Simulation summary

At the rMS-RPBEl level, CdHg2ZnTeS3 (Cm, #8) (remark: doubtful: it includes the strain energy of another functional's geometry) shows an E_form of -0.26 eV per atom.

At the PBEsol level, Sc6Ga2C (Fm-3m) shows an E_form of -0.55 eV per atom.

At the PBEsol level, Pd4Te7Se (P3m1, #156) shows an E_form of -0.36 eV per atom.

At the MACE-MPA-0 (machine-learned potential) level, Pt4Pd6LiAg (I4/mmm, #139) shows an E_form of -0.10 eV per atom.

According to HSE06, Fe4Zn3GaAl4 (Imm2, #44) (remark: doubtful: it includes the strain energy of another functional's geometry) has an E_form of 0.29 eV per atom.

According to r2SCAN-L, LaZn2Al2 (I4/mmm, #139) has an E_form of -0.50 eV per atom.

At the MACE-MPA-0 (machine-learned potential) level, Pt2IrCu3 (P4/mmm, #123) shows an E_form of 0.00 eV per atom.

At the LDA level, Pb4Se3Te (Cmmm, #65) shows an E_form of -0.48 eV per atom.

At the PBEsol level, ZnHfN2 (I41/amd, #141) shows an E_form of -1.06 eV per atom.

According to r2SCAN+D3(BJ)-ATM, TaW6 (R-3m, #166) has an E_form of -0.06 eV per atom.

According to HSE06, HfZrAl2 (Amm2, #38) (remark: doubtful: it includes the strain energy of another functional's geometry) has an E_form of -0.51 eV per atom.

According to optB88-vdW, Mg2In (P-62m) (remark: doubtful: it includes the strain energy of another functional's geometry) has an E_form of -0.10 eV per atom.

According to LDA, ZrTi5Zn2In4 (I4mm, #107) (remark: doubtful: it includes the strain energy of another functional's geometry) has an E_form of -0.24 eV per atom.

According to RPA@r2SCAN, MoIrGeSi (P4mm) has an E_form of -0.10 eV per atom.

At the PBEsol level, NbPdGe (P-6m2, #187) shows an E_form of -0.46 eV per atom.

At the r2SCAN+SOC level, Sr2ZnCd3Sn2Si2 (C2, #5) (remark: doubtful: it includes the strain energy of another functional's geometry) shows an E_form of -0.29 eV per atom.

At the r2SCAN+SOC level, MoTa2W3 (P4/mmm, #123) shows an E_form of -0.10 eV per atom.

At the SCAN+rVV10 level, IrAlF6 (R-3, #148) (remark: doubtful: it includes the strain energy of another functional's geometry) shows an E_form of -2.67 eV per atom.

At the HSE06 level, CuGeTe (Pmn21) shows an E_form of 0.11 eV per atom.

According to HSE06+D3(BJ), TiPt2S2Se4 (C2/m) has an E_form of -0.76 eV per atom.

According to AM05, VCl3 (R-3c) (remark: doubtful: it includes the strain energy of another functional's geometry) has an E_form of -1.09 eV per atom. When VCl3 (R-3) is measured, the formation enthalpy is -580.8 kJ/mol (298 K, standard value quoted from the CRC Handbook).

At the WC level, Mg3CdZn2O6 (P3m1, #156) shows an E_form of -2.03 eV per atom.

At the LDA level, Mg2ScZn6 (P6/mmm, #191) shows an E_form of -0.19 eV per atom.

At the r2SCAN+D4 level, AlAsSiSe (P3m1, #156) shows an E_form of -0.47 eV per atom.